DFT results

* monoclinic SrCa2In2As4 (No. 12): PET-OMat-S (machine-learned potential) (remark: without LO-TO splitting) highest zone-center phonon frequency 210 cm⁻¹
* trigonal Cd6Zn2SSe7 (No. 156), +4.5% equibiaxial strain in (0001): LDA energy relative to the unstrained cell 28.94 meV/atom, mean in-plane stress, positive in tension 3.894 GPa
* Ba4ZrSnO8 (Cmmm): LDA formation energy -3.2 eV per atom
* rhombohedral SnSi3 (No. 160): M06-SX calculated smallest direct gap 0.590 eV
* hexagonal LaNiCuSi (No. 187): PET-OMat-S (machine-learned potential) volume 18 Å³ per atom
* Ni2GeO4 (Fd-3m), +2% biaxial strain in the (001) plane: PBEsol0 calculated band gap 4.4 eV
* tetragonal Cu2HgPbTe4 (No. 121): PBEsol+D3(BJ) density of states within about 0.2 eV of the Fermi level 0.288 states/eV per atom
* CaF2-type PtAl2, -1.2% [001] uniaxial strain: r2SCAN volume 17 Å³ per atom [experiment: unstrained PtAl2 (Fm-3m): volume 17.20 Å³/atom (diffraction)]
* rhombohedral VAlO2 (No. 166): r2SCAN (remark: doubtful: the cells may be in different spin or electronic states, so their differences needn't come from the stated change) formation energy -2.1 eV per atom
* tetragonal CdZnGaAl2 (No. 107): PET-OMAD-S (machine-learned potential) lowest optical phonon at the zone centre (negative if imaginary) 57.90 cm⁻¹
* tetragonal ZrAgGa2 (No. 123), pressure: 1.5 GPa: WC density of states within about 0.2 eV of the Fermi level 0.361 states/eV per atom, mean Fermi velocity 6.252 10⁵ m/s
* trigonal NbW3S2Se6 (No. 156): r²SCAN+D3(BJ) density of states within about 0.4 eV of the Fermi level 0.208 states/eV per atom
* rhombohedral In3Ga4P6As (No. 160): PBEsol hole mass (harmonic mean over directions) 0.161 m_e
* BaNiAs2 (Cmcm): PBEsol (remark: without LO-TO splitting) highest zone-center phonon frequency 222 cm⁻¹
* Ba2Cu3S5 (Cmmm), +2% biaxial strain in the (001) plane: PET-MAD-S 1.6 (machine-learned potential) lowest optical phonon at the zone centre (negative if imaginary) 38.50 cm⁻¹
* monoclinic AgGaSeTe (No. 9), pressure: 6 GPa: HSE06 longest distance from Ga to its first shell of neighbours 2.559 Å, change in volume -9.231 %
* antiperovskite Sr3SnO: PET-OMAD-S (machine-learned potential) lowest optical phonon at the zone centre (negative if imaginary) 84.13 cm⁻¹
* monoclinic HfO2 (No. 14), -1% equibiaxial strain in (010): r2SCAN lattice constant a 5.042 Å, lattice constant b 5.199 Å, lattice constant c 5.217 Å, density 10.37 g/cm³, mean distance to the nearest neighbour 2.063 Å, shortest distance from Hf to its first shell of neighbours 2.032 Å [experiment: HfO2 (P21/c): a = 5.117, b = 5.175, c = 5.291 Å (on the paper's own axes); unstrained HfO2 (monoclinic, baddeleyite type, P21/c): density 10.108 g/cm³ (298 K, X-ray density)]
* trigonal CsK2Br3 (No. 164): PBEsol volume 39 Å³ per atom
* monoclinic Sc2InAlN4 (No. 8): evGW0@PBEsol calculated band gap 2.6 eV
* tetragonal MgZnO2 (No. 123), -1% [110] uniaxial strain: PBEsol+D3(BJ) energy relative to the unstrained cell 0.962 meV/atom, uniaxial stress, positive in tension -3.269 GPa
* SnGe2 (Imm2): r2SCAN formation energy 0.0 eV per atom
* trigonal CaAg2Te2 (No. 164): PET-OMat-S (machine-learned potential) (remark: without LO-TO splitting) highest zone-center phonon frequency 165 cm⁻¹
* tetragonal Y3Ru2Cu (No. 123): LDA (remark: doubtful: it includes the strain energy of another functional's geometry) formation energy -0.3 eV per atom
* tetragonal TiGeAs (No. 107): TM volume 16 Å³ per atom
* orthorhombic CsRbPdF4 (No. 47): PBEsol formation energy -2.2 eV per atom
* Ga2Al2As3Sb (Cmm2): MACE-MPA-0 (machine-learned potential) lowest optical phonon at the zone centre (negative if imaginary) 68.68 cm⁻¹
* tetragonal TiWSi (No. 129): r2SCAN density 9.217 g/cm³, mean distance to the nearest neighbour 2.574 Å, lattice constant a 3.676 Å, lattice constant c 6.929 Å, mean distance from the W site to its 8 nearest neighbours 2.625 Å
* hexagonal NbSnS2Se2 (No. 187), pressure: 0.5 GPa: r²SCAN+D3(BJ) density of states within about 0.2 eV of the Fermi level 0.599 states/eV per atom
* NaCl, +0.8% equibiaxial strain in (110): PET-OMAD-S (machine-learned potential) energy relative to the unstrained cell 0.430 meV/atom, mean in-plane stress, positive in tension 0.387 GPa
* Fe8B3C (P422): SevenNet-l3i5 (machine-learned potential) shear modulus (Hill average) 101.5 GPa, Young's modulus (Hill average) 267.9 GPa, elastic constant C11 413.9 GPa, elastic constant C12 200.4 GPa, elastic constant C13 170.9 GPa, elastic constant C33 341.1 GPa
* rhombohedral ZrAl2B6 (No. 166): PBEsol density of states within about 0.4 eV of the Fermi level 0.212 states/eV per atom, shear modulus (Hill average) 124.8 GPa, Young's modulus (Hill average) 310.4 GPa, highest zone-centre vibration of the computed cell 951.5 cm⁻¹, energy of mixing from ZrB2 and AlB2 in the P6/mmm structure 103.3 meV/atom, Poisson's ratio (Hill average) 0.244